DFT results

Within mBEEF, TiSiO4 (F-43m) is found to have a mean atomic volume of 20.2 Å3/atom.

Within r²SCAN+rVV10, Rh$_{2}$LiSi$_{2}$ (P4/mbm) is found to have a mean atomic volume of 13.3 Å3/atom.

lithium tetrachlorozincate (P$\bar{4}$2m) was studied in DFT (r2SCAN), where its mean atomic volume equals 22.7 Å3/atom. When Li2ZnCl4 (Fd-3m) is measured, the volume is 19.77 Å³/atom (diffraction).

AgAlTe2 (P3m1) was studied in HSE03, where its mean atomic volume equals 26.9 Å3/atom. Experimentally, AgAlTe2 (I-42d) has a volume of 29.31 Å³/atom (diffraction).

ordered K$_{0.5}$Cs$_{0.5}$MgAs (P4mm) was studied in PBEsol+D3, where its mean atomic volume equals 28.0 Å3/atom.

Within DFT (LDA), V$_{2}$Ga (I4/mmm) is found to have a mean atomic volume of 13.0 Å3/atom.

Within DFT (LDA), Bi$_{2}$AsS$_{2}$ (C2/m) is found to have a mean atomic volume of 24.4 Å3/atom.

Within DFT (PBEsol), Cd$_{4}$Cu (I4/mmm) is found to have a mean atomic volume of 18.6 Å3/atom.

Within rVV10, Ti$_{2}$Te$_{3}$ (R$\bar{3}$m) is found to have a mean atomic volume of 26.8 Å3/atom.

Within SevenNet-0 (machine-learned potential), Cd$_{2}$HgO$_{3}$ (R$\bar{3}$m) is found to have a mean atomic volume of 15.9 Å3/atom.

Within DFT (PBEsol), Y2AgSn (P4/mmm) is found to have a mean atomic volume of 24.4 Å3/atom.

Within rVV10, NbS$_{2}$F$_{2}$ (P$\bar{1}$) is found to have a mean atomic volume of 17.0 Å3/atom.

Within HISS+SOC, Ta$_{3}$In (P4/mmm) is found to have a mean atomic volume of 18.5 Å3/atom.

ordered Ba$_{0.5}$Sr$_{0.5}$AgP (P$\bar{3}$m1) (-3.6% biaxial strain in the (0001) plane) was studied in hybrid DFT (HSE06), where its mean atomic volume equals 23.4 Å3/atom.

K2NiF4-type dicalcium silicate (I4/mmm) (+1.6% uniaxial strain along [110]) was studied in DFT (r2SCAN), where its mean atomic volume equals 10.7 Å3/atom. In experiments on unstrained Ca2SiO4 (P21/c), the volume is 12.32 Å³/atom (diffraction).

Lu$_{2}$Pd$_{2}$PBiO$_{2}$ (P4mm) was studied in hybrid DFT (HSE06), where its mean atomic volume equals 18.2 Å3/atom.

Within DFT (r2SCAN), L12 PtNi$_{3}$ (+1% biaxial strain in the (110) plane) is found to have a mean atomic volume of 12.0 Å3/atom.

face-centered tetragonal indium (+3% biaxial strain in the (100) plane) was studied in PET-OMat-S (machine-learned potential), where its mean atomic volume equals 27.1 Å3/atom. In the lab, unstrained In (I4/mmm) shows a volume of 25.49 Å³/atom (diffraction).

Within DFT (PBEsol), La$_{2}$In$_{3}$Sn (Cm) is found to have a mean atomic volume of 27.4 Å3/atom.

Within hybrid DFT (HSE06), Mn2SnSe4 (Cmmm) is found to have a mean atomic volume of 23.4 Å3/atom.

Ta$_{3}$Ti$_{5}$ (P4/mmm) was studied in PET-MAD-S 1.6 (machine-learned potential), where its mean atomic volume equals 17.4 Å3/atom.

Within optB86b-vdW, CdBeSSe (P3m1) is found to have a mean atomic volume of 21.1 Å3/atom.

TiV$_{2}$Ga$_{3}$ (Cmmm) was studied in MS-PBEl, where its mean atomic volume equals 14.4 Å3/atom.

Within HISS, lithium niobite (P6$_{3}$/mmc) (+2% biaxial strain in the (10-10) plane) is found to have a mean atomic volume of 9.7 Å3/atom. Experiment gives unstrained LiNbO2 (P63/mmc) a volume of 9.66 Å³/atom (diffraction).

ordered Ba$_{0.5}$Ca$_{0.5}$ZnGa (P$\bar{3}$m1) was studied in r²SCAN+SOC, where its mean atomic volume equals 24.2 Å3/atom.

Within BEEF-vdW, ordered FrCs$_{0.5}$Rb$_{0.5}$PtH$_{2}$ (Amm2) is found to have a mean atomic volume of 28.4 Å3/atom.

Within DFT (PBEsol), BeCdSe$_{2}$ (Cm) (-1.5% biaxial strain in the (010) plane) is found to have a mean atomic volume of 21.4 Å3/atom.

Within SCAN, NaLi$_{2}$YAs$_{2}$ (P$\bar{3}$m1) is found to have a mean atomic volume of 18.9 Å3/atom.

Within DFT (PBEsol), greenockite (cadmium sulfide) (+1% uniaxial strain along [0001]) is found to have a mean atomic volume of 24.8 Å3/atom. In experiments on unstrained CdS (P63mc), the volume is 25.12 Å³/atom (diffraction).

Within DFT (r2SCAN), KBrCl$_{2}$ (R$\bar{3}$m) is found to have a mean atomic volume of 28.8 Å3/atom.

Within MS0, CaYPt$_{2}$ (P4/mmm) (-0.75% uniaxial strain along [001]) is found to have a mean atomic volume of 21.1 Å3/atom.

ZnIn$_{3}$PTe$_{2}$Se$_{2}$ (P1) was studied in DFT (PBEsol), where its mean atomic volume equals 28.7 Å3/atom.